DFT results

When Ti8CN7 (Fm-3m) is calculated with r²SCAN, the ΔE_f is -1.85 eV per atom.
We ran Boltzmann equation in PET-MAD, on a structure that the potential relaxed and DFT didn't on Mg2Zr4Pt4Sn5 (R3m) (temperature: 300) (remark: without scattering by electrons) and found that its average κ_L at 300 K (MLIP, BTE) is 2.89 W/mK, its lattice contribution to the thermal conductivity at 300 K, maximum over all directions (Boltzmann transport, machine-learnt potential) is 3.27 W/mK, its phonon thermal conductivity κ_ph in the direction where it is lowest, from the Boltzmann equation with an ML potential at 300 K is 2.14 W/mK, its ratio of maximum to minimum directional lattice thermal conductivity at 300 K from the Boltzmann transport equation with a machine learning interatomic potential is 1.53, its direction-averaged LTC in the isotopically pure limit at 300 K (MLP-based phonon BTE) is 2.92 W/mK and its 300 K lattice thermal conductivity (LTC) along a from the Peierls–Boltzmann equation using a machine-learned potential is 3.27 W/mK.
When Cd4Mn5SbTe8 (I-4m2) is calculated with r2SCAN+rVV10, the calculated electronic band gap is 0.00 eV.
We ran HSE06 on Cs4CuCdSnAs (Pmma) and found that its calculated E_g^dir is 0.90 eV and its calculated E_g^SOC is 0.91 eV.
We ran AMSET without the carriers' screening of phonons (r2SCAN's bands fitted to HSE06's, with spin-orbit coupling) on Al2GeS (I-42d) and found that its p-type carrier mobility at 900 K computed with AMSET is 7 cm² V⁻¹ s⁻¹, its maximum p-type power factor at 900 K from AMSET is 38.1 μW/(cm K²), its thermoelectric power from AMSET for 10¹⁹ holes/cm³ at 900 K is 615 uV/K, its dimensionless figure of merit at 900 K, optimized over hole concentration, for an assumed phonon thermal conductivity is 1.75, its AMSET-calculated p-type mobility at 900 K along the axis with the second-highest mobility is 6 cm² V⁻¹ s⁻¹ and its polar optical phonon scattering rate of holes in the pure crystal at 900 K is 154.3 per ps.
When Mg3Sn6As8 (P4_332) is calculated with r2SCAN+rVV10, the average volume per atom is 27.5 Å^3/atom.
When the (111) surface of NiCu3 (Pm-3m) (no spin) is calculated with r²SCAN, the surface energy is 1.73 J m⁻².
When Bi4(O2)F10 (P-1) is calculated with r2SCAN+rVV10, the average volume per atom is 13.3 Å^3/atom.
When La3Cu3Bi4 (I-43d) (temperature: 900, bands: hse06, carriers: holes, doping: 19) is calculated with AMSET without the carriers' screening of phonons (r2SCAN's bands fitted to HSE06's, with spin-orbit coupling), the p-type carrier mobility at 900 K computed with AMSET is 61 cm² V⁻¹ s⁻¹, the AMSET-calculated p-type mobility at 900 K along the axis with the second-highest mobility is 61 cm² V⁻¹ s⁻¹, the polar optical phonon (POP) fraction of intrinsic hole scattering at 900 K is 95 %, the polar optical phonon scattering rate of holes in the pure crystal at 900 K is 33.1 per ps, the AMSET carrier mobility at a p-type doping level of 10¹⁹ cm⁻³ and T = 900 K is 58 cm² V⁻¹ s⁻¹ and the AMSET electrical conductivity at 900 K for a hole concentration of 10¹⁹ cm⁻³ is 475 S/cm.
When Lu2SbSe (R-3m) is calculated with G0W0 from r2SCAN, the G0W0 quasiparticle lifetime of electrons 2 eV above the Fermi level is 6.6 fs, the electron λ_inel (2 eV, G₀W₀) is 3.4 nm, the electron λ_inel (5 eV, G₀W₀) is 0.9 nm, the hot-hole lifetime at 2 eV (G0W0) is 18.6 fs and the hole IMFP at 2 eV (G0W0) is 8.5 nm.
When KPo4Te3 (Pm-3m) is calculated with PBEsol, the net magnetization is 0.00 Bohr magnetons per atom.
When KGa5SnP6 (R3m) is calculated with HSE06, the average volume per atom is 22.3 Å^3/atom.
When AlSi4C4N (R3m) is calculated with HSE06, the calculated electronic band gap is 3.18 eV.
We ran HSE06, on the structure from r2SCANh, of the electrons alone, at long wavelengths on LiNbO3-type ZnTiO3 (R3c) and found that its n (HSE06) is 2.227 and its HSE06 birefringence is 0.128.
We ran AMSET without the carriers' screening of phonons (r2SCAN's bands fitted to HSE06's, with spin-orbit coupling) on Ge4SbTe4 (P3m1) (temperature: 300, bands: hse06, carriers: electrons, doping: 19) and found that its μ_e (AMSET, 300 K) is 526 cm² V⁻¹ s⁻¹, its electron mobility μ_e at 300 K along the second-highest-mobility axis (AMSET) is 364 cm² V⁻¹ s⁻¹, its relative contribution of polar optical phonons to electron scattering in the pure crystal at 300 K is 65 %, its Fröhlich scattering rate for electrons in the pristine material at 300 K is 12.5 per ps, its electron mobility at n = 10¹⁹ cm⁻³ and 300 K (AMSET) is 424 cm² V⁻¹ s⁻¹ and its electrical conductivity at an electron concentration of 10¹⁹ cm⁻³ and 300 K (AMSET) is 679 S/cm.
When GaSn3Sb4 (Pm-3m) is calculated with r²SCAN, the shear modulus of elasticity is 27 GPa and the modulus of elasticity is 71 GPa.
We ran r²SCAN on LuScAl2O6 (Ibca) and found that its K_0 is 183 GPa.
We ran r²SCAN on Ba10Au5Al (Fmm2) and found that its average volume per atom is 38.9 Å^3/atom.
We ran r²SCAN on AcTaO4 (P2_1/c) and found that its net magnetization is 0.00 Bohr magnetons per atom.
We ran Boltzmann equation in r2SCAN+rVV10 on BeGa2GeP4 (I-42m) (temperature: 300) and found that its average lattice thermal conductivity at 300 K (r2SCAN+rVV10) is 49.8 W/mK, its minimum over directions of the lattice thermal conductivity κ_l at 300 K from r2SCAN Boltzmann transport is 47.38 W/mK, its ratio of maximum to minimum directional lattice thermal conductivity at 300 K from the Boltzmann transport equation with the r2SCAN functional is 1.08, its average relative linewidth ⟨Γ/ω⟩ at 300 K from the r2SCAN phonon Boltzmann equation is 0.31 % and its ratio of coherence conductivity κ_c to total lattice thermal conductivity κ_L at 300 K (BTE with the r2SCAN functional) is 0.14 %.
We ran r2SCAN's bands fitted to HSE06's (with spin-orbit coupling) on AgCuSiTe3 (Cc) (temperature: 600, bands: hse06, carriers: electrons, doping: 19) and found that its band gap used in the calculation (HSE06 with spin-orbit coupling) is 0.82 eV.
When perovskite LaWN3 is calculated with r²SCAN, the shear modulus of elasticity is 57 GPa and the modulus of elasticity is 155 GPa.
When PdAl2 (Fm-3m) (spin-orbit: if heavy) is calculated with anisotropic Eliashberg theory in r2SCAN, the T_c (anisotropic Eliashberg, r2SCAN, any SOC correction included) is 0.4 K.
Experiment gives Zn2GeO4 (R-3) a band gap of 4.68 eV. When Zn2GeO4 (P4_122) is calculated with HSE06, the calculated electronic band gap is 3.74 eV.
When a (010) slab of InSn2Te2Se (Imm2) is calculated with r²SCAN, the electron work function is 4.33 eV.
When a (22-1) slab of ordered CdSb0.5As1.5 (C2) is calculated with r2SCAN+rVV10, the surface energy is 0.61 J m⁻².
When a (011) slab of montroydite (HgO) (Pnma) is calculated with r2SCAN+D4, the surface energy is 0.42 J m⁻².
When Tl2HfSi3O9 (P6_3/m) is calculated with HSE06, the calculated electronic band gap is 4.55 eV.
When Sc4Tc3Ni (Im-3m) is calculated with r²SCAN, the ΔE_f is -0.15 eV per atom.
When the (310) surface of AgGe2P3 (Cmc21) is calculated with r2SCAN+rVV10, the surface energy is 0.71 J m⁻².
As measured, MnB2 (P6/mmm) has a linear thermal expansion coefficient of 14.6 10⁻⁶/K (along c, 300 K, high-temperature X-ray powder diffraction). We ran r²SCAN on AlB2-type MnB2 and found that its mean linear thermal expansion coefficient at 300 K within the full quasi-harmonic approximation (r2SCAN) is 8.5 ×10⁻⁶ K⁻¹ and its r²SCAN fraction of the positive part of CTE(300 K) compensated by modes with γ_i < 0 is 0.00 %.
When CoO2 (Pnnm) is calculated with r²SCAN, the shear modulus of elasticity is 144 GPa and the modulus of elasticity is 362 GPa.